Computed values

Si3GeSn2 (space group Cm, No. 8) by PET-OMAD-S (machine-learned potential) -> average volume per atom 24.6 A^3/atom
AgInI4 (space group P2/m, No. 10) by MACE-MPA-0+D3(BJ) (machine-learned potential) -> average volume per atom 34.0 A^3/atom
FeSb2 (space group Pnnm, No. 58) by r²SCAN -> average volume per atom 19.8 A^3/atom; vs expt.: volume 20.32 Å³/atom (diffraction)
Cd2P3I (space group C2/c) by revPBE -> average volume per atom 25.4 A^3/atom; vs expt.: Cd2P3I (Cc): volume 23.74 Å³/atom (diffraction)
BaFe2S3 (space group Cmcm, No. 63) by MACE-MPA-0 (machine-learned potential) -> average volume per atom 20.4 A^3/atom; vs expt.: volume 21.70 Å³/atom (diffraction)
Lu3NbO7 (space group Cmcm) by MACE-MPA-0 (machine-learned potential) -> average volume per atom 12.7 A^3/atom
Rb2TeBr3Cl3 (space group Fmm2, No. 42) by r²SCAN -> average volume per atom 33.2 A^3/atom
zinc blende SiGe by GGA-PBEsol -> average volume per atom 21.9 A^3/atom
GeSiO4 (space group I41md, No. 109) by GGA-PBEsol -> average volume per atom 8.6 A^3/atom
NaSn2As2 (space group C2/m, No. 12) by r²SCAN -> average volume per atom 26.0 A^3/atom; vs expt.: NaSn2As2 (R-3m): volume 25.55 Å³/atom (diffraction)
Zn4Te3S (space group P-43m, No. 215) by PET-MAD-S 1.6+D3(BJ) (machine-learned potential) -> average volume per atom 25.6 A^3/atom
zinc blende SiSn by GGA-PBE -> average volume per atom 27.9 A^3/atom
AlIn2GaPAs3 (space group Pm) by PET-OMat-S (machine-learned potential) -> average volume per atom 25.7 A^3/atom
SrEuSi4 (space group I-4m2, No. 119) by PET-OMat-S (machine-learned potential) -> average volume per atom 21.9 A^3/atom
BiSbI6 (space group R-3) by PET-OMat-S+D3(BJ) (machine-learned potential) -> average volume per atom 41.2 A^3/atom
FeNi2GaN (space group P4/mmm, No. 123) by PET-OMat-S (machine-learned potential) -> average volume per atom 10.8 A^3/atom
ZrCuSiAs (space group P4/nmm, No. 129) by PET-OMat-S (machine-learned potential) -> average volume per atom 16.3 A^3/atom
HfTeF2 (space group P4/mmm, No. 123) by GGA-PBE -> average volume per atom 23.7 A^3/atom
RuAsP (space group Pmn21, No. 31) by GGA-PBEsol -> average volume per atom 15.4 A^3/atom
Al2InGa3As6 (space group P31m, No. 157) by PET-MAD-S 1.6 (machine-learned potential) -> average volume per atom 23.7 A^3/atom
HfTiO4 (space group P21/m) by GGA-PBE -> average volume per atom 11.9 A^3/atom
YLu3O3S3 (space group Pm, No. 6) by GGA-PBEsol -> average volume per atom 17.8 A^3/atom
zinc-blende ZnSe (space group F-43m) by PET-MAD-S 1.6 (machine-learned potential) -> average volume per atom 22.7 A^3/atom; vs expt.: volume 22.76 Å³/atom (diffraction)
TaNbB2 (space group Amm2, No. 38) by GGA-PBEsol -> average volume per atom 11.1 A^3/atom